antiperovskite Cr3GaN in Pm-3m / WC / E_form: -0.33 eV/atom
wurtzite InBi / PBE / volume per atom: 40.2 Å³/atom [measured: InBi (P4/nmm): volume 29.88 Å³/atom (diffraction)]
Fe4Co3Ni in P4/mmm, no. 123, [100]–[001] shear strain: +3.38% / PET-OMat-S (machine-learned potential) / energy difference ΔE with respect to the unstrained lattice: 4.530 meV/atom / shear stress τ: 3.759 GPa
ordered Sn1.5Ge0.5SiN4 in Imm2, no. 44 / PBEsol / CBM effective mass: 0.19 m_e
CuPt-ordered InP0.5As0.5 / PBE / a-axis length: 4.284 Å / c-axis lattice parameter: 21.00 Å / ρ: 5.007 g/cm³ / mean NN distance: 2.602 Å / minimum first-shell distance around P: 2.579 Å / maximum distance from P to its first-shell neighbors: 2.605 Å
MgI2, free-standing 2D crystal, uniaxially strained in-plane by +0.8%, normal to a shortest lattice vector / PBE / calculated band gap: 3.63 eV
Sn5ZnP2BiAs in Amm2 / PET-MAD-S 1.6 (machine-learned potential) / volume per atom: 27.4 Å³/atom
Cs3AuS in P63/mmc, no. 194 / SevenNet-l3i5 (machine-learned potential) (remark: doubtful: it relaxed to a cell whose proportions differ from the given one's by over 8%) / E_form: -0.60 eV/atom
MgCdAl4O8 in F-43m, -1.5% biaxial strain in the (001) plane / PBE / energy difference ΔE with respect to the unstrained lattice: 3.197 meV/atom / mean in-plane stress (negative in compression): -3.226 GPa
epsilon-Ag3Sn in Pmmn / PBE / ρ: 9.455 g/cm³ / mean NN distance: 2.981 Å / a-axis length: 4.883 Å / lattice parameter b: 6.071 Å / c-axis lattice parameter: 5.241 Å / mean Ag-site bond distance (CN = 12): 3.015 Å [measured: density 9.93 g/cm³ (Cu3Ti type (oP8)), a = 4.78, b = 5.968, c = 5.184 Å (diffraction, on the paper's own axes)]
Hf2Zr4Ni3Pt3Ge6 in P-4m2, no. 115 / r²SCAN+SOC / CBM effective mass: 0.63 m_e
Ba2CaSi6 in P-3m1, no. 164 / PET-OMat-S (machine-learned potential) / shear modulus (VRH average): 33.23 GPa / Young's modulus (Voigt–Reuss–Hill average): 82.41 GPa / elastic tensor component C11: 109.0 GPa / elastic tensor component C12: 42.00 GPa / elastic tensor component C13: 31.92 GPa / elastic tensor component C33: 64.84 GPa
ScCuCr2S4 in P4/mmm, no. 123 / PET-OMat-S (machine-learned potential) / E_form: -0.61 eV/atom
Lu2CoIn3 in P63/mmc, no. 194, FM / PBE / average DOS within approximately ±0.4 eV of the Fermi level: 0.669 states/eV per atom / largest local spin magnetic moment μ_spin: 0.001 μ_B / spin polarization around the Fermi energy: 0.30 %
InLi7O4 in Pmmm / TPSS (remark: doubtful: it includes the strain energy of another functional's geometry) / E_form: -1.44 eV/atom
ordered Sc0.5In0.5N in P4/mmm, no. 123, uniaxial strain ε = +3.6% along [110] / PBEsol / energy difference ΔE with respect to the unstrained lattice: 11.19 meV/atom / uniaxial tensile stress (negative in compression): 7.911 GPa
GaAlO3 in R32, no. 155 / PBE / E_form: -2.37 eV/atom
ordered Cd0.2Hg0.8S in I-4m2, no. 119 / SevenNet-0+D3(BJ) (machine-learned potential) / elastic tensor component C44: 13.54 GPa / Poisson's ratio (Hill): 0.429 / longitudinal wave speed cL in a polycrystal: 3.078 km s⁻¹ / polycrystalline transverse sound velocity: 1.087 km s⁻¹ / θD from the mean sound velocity: 124.3 K
zinc-blende GaN in F-43m, no. 216 / vdW-DF-C09 (remark: without LO-TO splitting) / highest phonon wavenumber at q = 0 (without LO–TO splitting): 541 cm^-1 [measured: highest zone-centre phonon 552 cm⁻¹]
B5AlSb6 in Cm, no. 8 / PBEsol / E_form: 0.39 eV/atom
LaAuO2 in P-6m2 / SevenNet-0 (machine-learned potential) (remark: doubtful: it relaxed to a cell whose proportions differ from the given one's by over 8%) / softest optical mode frequency at q = 0 (negative if unstable): -104.7 cm^-1
IrCoNiSi6 in I4mm, no. 107 / MACE-MPA-0 (machine-learned potential) / volume per atom: 14.0 Å³/atom
Sc4COCl4, free-standing 2D crystal, biaxial in-plane strain ε = +3% / PBE / average DOS within approximately ±0.2 eV of the Fermi level: 0.339 states/eV per atom
beta-SnS in Cmcm / r2SCAN / calculated band gap: 0.31 eV [measured: SnS (α, herzenbergite): band gap 1.1 eV (bulk)]
GaB4As5 in Cm, no. 8 / PET-OMAD-S (machine-learned potential) / bulk modulus B: 115 GPa
AlAgCu2 in P-3m1, no. 164 / PBEsol / bulk modulus B: 130 GPa
BaScGeH in P-6m2, no. 187 / PBEsol / softest optical mode frequency at q = 0 (negative if unstable): 97.90 cm^-1
ScGa3O6 in Cm, no. 8 / GFN1-xTB (tight binding) / volume per atom: 10.3 Å³/atom
ordered W0.5Mo0.5SSe in P-6m2, no. 187 / PET-OMat-S+D3(BJ) (machine-learned potential) (remark: without LO-TO splitting) / highest phonon wavenumber at q = 0 (without LO–TO splitting): 451 cm^-1
ordered Sn0.2Ge0.1Si0.7 in R3m, no. 160, ε_biax = +3% in the (0001) plane, all other strains zero / r2SCAN / mean NN distance: 2.433 Å / minimum first-shell distance around Ge: 2.506 Å / maximum distance from Ge to its first-shell neighbors: 2.677 Å
fluorite-type CoSi2 in Fm-3m, -4.5% biaxial strain in the (001) plane / AM05 / softest optical mode frequency at q = 0 (negative if unstable): 313.2 cm^-1
ordered ZrSnS3.5Se0.5 in P3m1, no. 156 / r²SCAN+D3(BJ) / calculated band gap: 0.78 eV